First-principles data

Q: What does DFT-PBEsol give for Ge$_7$Si (space group No. 156) (+3% biaxial strain in the (0001) plane)?
A: The strain along the (0001) plane normal is -1.119 %.

Q: What does r2SCAN+D3(BJ) give for trigonal Te (space group P3121)?
A: The lowest zone-center optical phonon frequency (negative if imaginary) is 88.26 cm⁻¹.

Task: estimate the WC result for Br$_3$Cr (space group No. 148) (-1% uniaxial strain along [1-100]).
Answer: maximum site-projected spin moment 3.085 Bohr magnetons
Measurements on Br3Cr (R-3) find an ordered moment of 2.74 μB (for Cr, extrapolated to 0 K, by neutron diffraction, on a powder).

Task: estimate the DFT-PBEsol result for Ag (space group Fm-3m).
Answer: cell volume per atom 16.6 A^3/atom
In the lab, it shows a volume of 17.06 Å³/atom (diffraction).